Calculated properties

Compound & Symmetry & Theory & Remark & ω$_{max}$(Γ) [cm-1] & expt. \\
\hline
Na5CuO2S & P4/mmm & r²SCAN & without LO-TO splitting & 663 & - \\
rhombohedral lead zirconate & #161 & r²SCAN & without LO-TO splitting & 786 & - \\
CsKSn$_2$O$_3$ & #8 & r²SCAN & without LO-TO splitting & 655 & - \\
rubidium hexafluoroplumbate & #159 & r²SCAN & without LO-TO splitting & 509 & - \\
CsCa(CO$_3$)F & #187 & r²SCAN & without LO-TO splitting & 1473 & - \\
Rb$_4$K$_6$Tl$_5$Cl$_{15}$ & #71 & r²SCAN+rVV10 & without LO-TO splitting & 182 & - \\
KWO2N & P4mm & r²SCAN & without LO-TO splitting & 1049 & - \\
K$_3$NaNi$_2$Se$_4$ & #25 & r²SCAN+rVV10 & without LO-TO splitting & 289 & - \\
K$_{11}$Na$_{10}$Cl$_{21}$ & #44 & r²SCAN+rVV10 & without LO-TO splitting & 230 & - \\
K$_4$BeSb$_2$ & #166 & r²SCAN+rVV10 & without LO-TO splitting & 725 & - \\
RbVMoO6 & P1 & r²SCAN & without LO-TO splitting & 962 & - \\
BaGeTeO$_6$ & #149 & r²SCAN & without LO-TO splitting & 712 & - \\
Ca$_4$MgSi$_2$N$_6$ & #70 & r²SCAN & without LO-TO splitting & 939 & - \\
NBBF & #167 & r²SCAN+rVV10 & without LO-TO splitting & 1310 & - \\
ZnSb$_2$ & #33 & r²SCAN+rVV10 & without LO-TO splitting & 216 & - \\
verneite (Na$_2$Ca$_3$Al$_2$F$_{14}$) & - & r²SCAN+rVV10 & without LO-TO splitting & 644 & - \\
DySc(BO$_3$)$_2$ & #5 & r²SCAN & without LO-TO splitting & 1322 & - \\
Ti$_3$O$_2$S$_4$ & #12 & r²SCAN & without LO-TO splitting & 872 & - \\
inverse perovskite Sr$_3$GeO & #62 & r²SCAN+rVV10 & without LO-TO splitting & 371 & - \\
MgCN2 & P63/mmc & HSE06 & without LO-TO splitting & 2322 & - \\
KNaTe & #186 & r²SCAN & without LO-TO splitting & 173 & - \\
RbNaMg$_2$F$_6$ & #36 & r²SCAN & without LO-TO splitting & 505 & - \\
BiC2O3 & C2/m & r²SCAN+rVV10 & without LO-TO splitting & 1812 & - \\
Tl$_4$InBrCl$_4$ & #166 & r²SCAN+rVV10 & without LO-TO splitting & 140 & - \\
Cs$_8$Hf$_4$AsF$_{21}$ & #150 & r²SCAN & without LO-TO splitting & 579 & - \\
BeB$_2$Se$_4$ & #84 & r²SCAN & without LO-TO splitting & 841 & - \\
CsBiGe$_2$O$_6$ & #6 & r²SCAN & without LO-TO splitting & 892 & - \\
KAsS$_2$ & #9 & r²SCAN & without LO-TO splitting & 400 & - \\
bismuth sulfoiodide & #156 & r²SCAN+rVV10 & without LO-TO splitting & 240 & BiSI (orthorhombic paraelectric, Pnma): highest zone-centre phonon 285 cm⁻¹ (film, Raman) \\
TlCuHfSe3 & Cmcm & r²SCAN+rVV10 & without LO-TO splitting & 216 & - \\
magnesium thiocyanate & #14 & r²SCAN & without LO-TO splitting & 2184 & - \\
PbHfF6 & Cmme & r²SCAN & without LO-TO splitting & 568 & - \\